* BeCdSeTe (P3m1), Bi_Se center, 1 out of 9: r2SCAN largest single-site spin moment (m_max) 0.119 Bohr magnetons
* Sc2GeSiO7 (Cm): SevenNet-l3i5 (machine-learned potential) Debye temperature (elastic) 578.9 K
* VTiO₄ (Cmmm), (1 0 0) face, 12.9 Å thick layer: PET-OMat-S (machine-learned potential) surface energy 0.28 J/m²
* BiSbSeTe2 (Cm), (010) surface, 6.4 Å film: PBEsol average nearest-neighbour interatomic distance 2.793 Å, height difference between the highest and lowest nuclei in the film 4.644 Å, shortest interatomic distance 2.700 Å
* chalcopyrite MgSiAs₂, (1 1 0) face, 6.3 Å thick layer: PBEsol VBM depth below vacuum 5.10 eV
* As₂Se₃ (C2/m): PBE+D3(BJ) lattice constant a 13.24 Å, b lattice parameter 3.746 Å, lattice parameter c 9.283 Å, ρ_calc 5.609 g/cc, average nearest-neighbour interatomic distance 2.534 Å, interaxial angle β in the conventional cell 96.00 degrees [lab value: a = 13.37, b = 3.73, c = 9.31 Å (powder, diffraction, on the paper's own axes); As2Se3 (amorphous): density = 4.56 g/cm³]
* CrSiTe₃ (R3̄): r²SCAN+rVV10 atomic volume 27.9 Å³ per atom
* cubic TaKO₃: revPBE calculated maximum gap around the Fermi energy 2.151 eV, calculated energy of the lowest unoccupied state relative to the highest occupied state 2.151 eV [lab value: band gap = 3.42 eV]
* Ru2NbVO8 (Immm): PBEsol DOS within ~0.4 eV of EF 0.601 states/eV per atom, spin polarization ratio near the Fermi energy 0.72 %, largest single-site spin moment (m_max) 0.290 Bohr magnetons
* L21 AlRu₂Ti: PBEsol heat of formation -0.74 eV/atom
* α-NaFeO2-type BiKS₂, (112̄0) face, 8.3 Å thick layer: PBEsol (remark: doubtful: it includes the strain energy of another functional's geometry) surface energy 0.36 J/m²
* MgZn2O3 (Imm2), (010) surface, 19.6 Å film: PBE average nearest-neighbour interatomic distance 1.967 Å, height difference between the highest and lowest nuclei in the film 17.85 Å, shortest interatomic distance 1.870 Å
* Co (Fm3̄m): PBEsol atomic volume 10.4 Å³ per atom [lab value: volume = 11.17 Å³/atom (diffraction)]
* SnSb2Te4, sheet: HSE06@PBE calculated energy band gap 0.85 eV
* GaIn₂SbAs₂ (P3m1), neutral V_Sb center (next to 3 Ga and 1 In), 36-atom cell, chemical potentials of the pure elements: r²SCAN+rVV10 (remark: doubtful: it includes the strain energy of another functional's geometry) defect formation enthalpy ΔHf 2.65 eV
* GeSi5N8 (Pm), Ga substituting for Si (site 4 of 5), 1 in 10: PBEsol lattice constant a 7.738 Å, b lattice parameter 2.959 Å, lattice parameter c 7.746 Å, ⟨d⟩ from the doped site to its 4 NNs 1.862 Å, atomic volume change ΔΩ/Ω0 2.280 %
* ordered BaZr₀.₅Ti₀.₅O₃ (Fm3̄m): PBE heat of formation -3.19 eV/atom
* ordered CdSe₀.₅S₀.₅ (Pmn2₁): HSE06@PBE calculated energy band gap 1.63 eV
* WZr₂Hf₂C₅ (R3̄m), N_C center (next to 6 Zr), 6.67% N doping: PBEsol lattice constant a 3.228 Å, lattice parameter c 39.52 Å, atomic volume change ΔΩ/Ω0 -0.457 %
* TaAlTe₄ (P2/m), atomically thin sheet, 2 monolayers: LDA (remark: doubtful: the k-mesh, or the interpolation on it, may be too coarse) DOS within ~0.2 eV of EF 0.279 states/eV per atom
* K2PtCl6-type WRb₂Cl₆, neutral V_Cl center, 36-atom cell, chemical potentials of the pure elements: r²SCAN+SOC (remark: doubtful: it includes the strain energy of another functional's geometry) defect formation enthalpy ΔHf 3.33 eV
* MgZnCl4 (P-4m2), Li substituting for Mg, 1 in 4: r²SCAN+D3(BJ) calculated maximum gap around the Fermi energy 4.793 eV, calculated energy of the lowest unoccupied state relative to the highest occupied state 0.000 eV
* calcite-type MnCO₃: mBJ calculated maximum gap around the Fermi energy 4.511 eV, calculated energy of the lowest unoccupied state relative to the highest occupied state 4.511 eV
* NiPtCoFe (P4mm): LDA (remark: without LO-TO splitting) maximum zone-center phonon frequency (no LO-TO splitting) 270 1/cm
* ScCuSi (P-62m), (10-10) surface, 11.0 Å film: PW91 DOS within ~0.2 eV of EF 0.287 states/eV per atom
* ScNbO4 (Cmc21): r2SCAN ρ_calc 4.402 g/cc, average nearest-neighbour interatomic distance 1.936 Å, lattice constant a 3.693 Å, b lattice parameter 15.83 Å, lattice parameter c 5.212 Å, mean interatomic distance between niobium and its 6 nearest neighbouring atoms 1.999 Å
* OsCaSrH₆ (F4̄3m), Co_Os center, 1 out of 4: r2SCAN ΔE_sub 1.32 eV
* ordered Si₀.₅Ge₀.₅ (P3m1), neutral V_Si center (site 1 of 4), 32-atom cell, Si-rich growth conditions: PBE (remark: doubtful) defect formation enthalpy ΔHf 2.31 eV
* Na₂GeO₃ (Cmc2₁), Ga_Ge center, 1 out of 6: LDA net spin magnetisation per cell 1 Bohr magnetons, largest single-site spin moment (m_max) 0.364 Bohr magnetons
* Pb₃SSe₂ (Immm), (0 0 1) face, 19.2 Å thick layer: HSE06 conduction band minimum below the vacuum level 4.05 eV
* ordered Si₀.₃₇₅Ge₀.₆₂₅ (P4̄3m): PET-OMat-S (machine-learned potential) ω_max(Γ) of the simulation cell 391.4 1/cm, alloy formation energy referenced to the Fd3̄m phases of silicon and germanium 22.04 meV atom⁻¹
* Sn₃MgO₄ (Amm2): MACE-MPA-0+D3(BJ) (machine-learned potential) lowest zone-center optical phonon frequency (negative if imaginary) 54.57 1/cm